First-principles data

Crystal	Symmetry	Functional	Remark	ΔEf [eV atom⁻¹]	observed
orthorhombic Al₃Ni₂	Immm	r2SCAN+rVV10	-	-0.35	Al3Ni2 (hexagonal, P-3m1): formation enthalpy -282.4 kJ/mol (298 K)
orthorhombic ScBiAs₂O₈	Pnc2	GGA-PBEsol	-	-1.78	-
cubic ZnCu₃	Fm-3m	r2SCAN meta-GGA	-	-0.05	ZnCu3 (phase not stated): formation enthalpy -30.1 kJ/mol (298 K)
monoclinic Be₃Zn₃TeSe₅	Cm	HSE06 hybrid DFT	-	-0.77	-
tetragonal Fr₂CuF₅	P4/mmm	r2SCAN meta-GGA	-	-2.37	-
monoclinic ordered ScAl₀.₅In₁.₅Se₃	Cm	r2SCAN meta-GGA	-	-1.13	-
monoclinic YAl₃Hf₂N₄	Cm	BEEF-vdW	-	-0.95	-
TiRu2PtAl2	Cmmm	r2SCAN+rVV10	-	-0.95	-
rhombohedral CaPdLiZn	R3m	PET-MAD-S 1.6 (machine-learned potential)	-	-0.47	-
Zr2S3Se	Pm	DFT-LDA	doubtful: it includes the strain energy of another functional's geometry	-1.58	-
cubic TiCu₇	Fm-3m	r2SCAN meta-GGA	-	0.09	-
cubic CaPb₃F₈	Pm-3m	rMS-RPBEl	-	-2.53	-
orthorhombic Ba₂Sr₃Pd	Immm	PET-OMAD-S (machine-learned potential)	-	-0.21	-
AlBP2	Pmn21	r2SCAN+D3(BJ)+SOC	-	-0.36	-
YZnGa	P63mc	GGA-PBEsol	-	-0.64	-
Ni2In-type Mg₂Si	-	PET-MAD-S 1.6 (machine-learned potential)	-	0.16	Mg2Si (Fm-3m): formation enthalpy -67 kJ/mol
tetragonal BaMgPtGe₂	I-4m2	r2SCAN meta-GGA	-	-0.66	-
monoclinic NaAlS₂	C2	PET-OMat-S (machine-learned potential)	-	-1.20	-
tetragonal Sr₂ScO₃H	I4mm	DFT-LDA	doubtful: it includes the strain energy of another functional's geometry	-2.91	-
cubic NaCsTe	F-43m	WC	doubtful: it includes the strain energy of another functional's geometry	-0.84	-
tetragonal ordered AuGa₀.₂₅Al₀.₇₅	P4/mmm	rev-vdW-DF2	doubtful: it includes the strain energy of another functional's geometry	-0.21	-
monoclinic InBiS₂	C2/m	MACE-MPA-0 (machine-learned potential)	-	-0.42	-
tetragonal BaGa₄Ge₃	P4/mmm	SG4	-	-0.24	-
cubic ZrSi	F-43m	optPBE-vdW	-	0.36	ZrSi (phase not stated): formation enthalpy -155 kJ/mol, or -0.802 eV/atom (298 K)